- monoclinic RbO3Cl [P21/m, no. 11], on the lattice of KO3Cl: HLE16 calculated smallest direct gap 6.386 eV
- trigonal In2Ga3AlSb6 [P3m1, no. 156]: HSE06 calculated smallest direct gap 0.370 eV
- tetragonal NaHgSbTe4 [I-4, no. 82]: r2SCAN calculated smallest direct gap 1.076 eV
- tetragonal LaBi2O4I [P4/mmm, no. 123]: DD-r2SCANH+SOC calculated smallest direct gap 2.191 eV
- skutterudite cobalt triantimonide, at 1 GPa: r2SCAN+rVV10 calculated smallest direct gap 0.514 eV; vs lab value: CoSb3 (skutterudite, Im-3) at ambient pressure: band gap = 0.04 eV (single crystal, Shubnikov-de Haas)
- KLi2BP2 [I4/mmm]: LDA calculated smallest direct gap 1.429 eV
- tetragonal LaGaO2S [P4mm, no. 99]: PBEsol calculated smallest direct gap 1.218 eV
- hexagonal Ge3Si [P-6m2, no. 187]: r2SCAN calculated smallest direct gap 0.608 eV
- orthorhombic BeZnTe2 [Pmn21, no. 31], +2.4% uniaxial strain along [001]: PBEsol calculated smallest direct gap 1.875 eV
- GaBNP [Pmc21]: HSE06 calculated smallest direct gap 1.518 eV
- tetragonal gallium monophosphide [P42/mnm, no. 136]: DD-r2SCANH calculated smallest direct gap 2.162 eV; vs lab value: GaP (zincblende, F-43m): smallest direct gap = 2.78 eV (300 K, at zone centre)
- CdGaAsS [R3m], -2% biaxial strain in the (0001) plane: GW (G0W0 from HSE06) calculated smallest direct gap 1.779 eV
- tetragonal lanthanum orthovanadate [I41/a, no. 88], at 1.5 GPa: PBEsol+SOC calculated smallest direct gap 3.202 eV
- rhombohedral Li4HgN2 [R-3m, no. 166]: HSE06 calculated smallest direct gap 2.246 eV
- LiNbO3-type ZnSnO3 [R3c], +3% biaxial strain in the (11-20) plane: HSE06 calculated smallest direct gap 2.726 eV; vs lab value: unstrained ZnSnO3 (R3c): band gap = 3.4 eV
- FeSi-type ruthenium monosilicide [P213, no. 198]: HISS calculated smallest direct gap 1.209 eV; vs lab value: band gap = 0.26 eV (electrical transport)
- orthorhombic copper(I) dicyanamide [Cmcm, no. 63]: B3LYP calculated smallest direct gap 4.448 eV
- rhombohedral RbK2Ag3Sb2 [R-3m, no. 166]: DD-RSH-CAM calculated smallest direct gap 2.008 eV
- orthorhombic Sr2Bi2O7 [Imma, no. 74]: rVV10 calculated smallest direct gap 0.748 eV
- Rb2KInBr4 [P2/m], +2% uniaxial strain along [001], other dimensions held: LDA calculated smallest direct gap 3.014 eV
- triclinic Sb2SnSe5 [P1, no. 1]: rVV10 calculated smallest direct gap 1.031 eV
- rhombohedral Ga7P3As3Sb [R3m, no. 160], +1.2% uniaxial strain along [0001]: HSE06 calculated smallest direct gap 0.508 eV
- tetragonal MgZn3O4 [P-4m2, no. 115]: HSE06 calculated smallest direct gap 2.792 eV; vs lab value: MgZn3O4 (alloy, P63mc): band gap = 3.83 eV (film, optical absorption)
- monoclinic Cs2MoO2S2 [C2/c, no. 15], -3.6% biaxial strain in the (001) plane, other dimensions held: mTASK calculated smallest direct gap 3.260 eV